Benchmark for C5H6N6S4 (P-1)

### Volume
| source | value | notes |
|---|---|---|
| r2SCAN+rVV10 | 11.69 Å³/atom | calculated |
| experiment | 12.37 Å³/atom | 298 K, diffraction |